As measured, TiB2 (P6/mmm) has a C44 of 262.6 GPa (single crystal, 300 K), a Poisson's ratio of 0.11 (ceramic, hot pressed), a longitudinal speed of sound of 11.4 km/s (polycrystal, 293 K, evaluation of measured elastic moduli), a transverse speed of sound of 7.31 km/s (typical polycrystalline ceramic, density 4.48 g/cm3) and a Debye temperature of 842 K.
Task: estimate the SevenNet-l3i5 (machine-learned potential) result for AlB2-type TiB2 (P6/mmm).
Answer: second-order elastic constant C44 183.8 GPa, Poisson's ratio from the Hill-averaged bulk and shear moduli 0.211, polycrystalline longitudinal sound velocity 10.47 km/s, transverse elastic wave velocity in the polycrystal 6.334 km/s and Debye temperature from elastic constants 1018 K

Q: What does PET-OMat-S (machine-learned potential) give for Ta6Ti (R-3)?
A: The second-order elastic constant C44 is 29.29 GPa.

Q: What does SevenNet-0 (machine-learned potential) give for HgLiNa (P-6m2) (on the lattice of NaAuHg)?
A: The second-order elastic constant C44 is 5.71 GPa, the Poisson's ratio from the Hill-averaged bulk and shear moduli is 0.307, the polycrystalline longitudinal sound velocity is 2.161 km/s, the transverse elastic wave velocity in the polycrystal is 1.140 km/s and the Debye temperature from elastic constants is 133.0 K.

In experiments on Al (Fm-3m), the C44 is 28 GPa (fcc, single crystal, 298 K), the Poisson's ratio is 0.33 (cast), the longitudinal speed of sound is 6.32 km/s (at 5 MHz), the transverse speed of sound is 3040 m/s (298 K, rolled) and the Debye temperature is 428 K (low-temperature value).
Q: What does GGA-PBE give for aluminium (Fm-3m)?
A: The second-order elastic constant C44 is 36.05 GPa, the Poisson's ratio from the Hill-averaged bulk and shear moduli is 0.319, the polycrystalline longitudinal sound velocity is 6.688 km/s, the transverse elastic wave velocity in the polycrystal is 3.450 km/s and the Debye temperature from elastic constants is 452.0 K.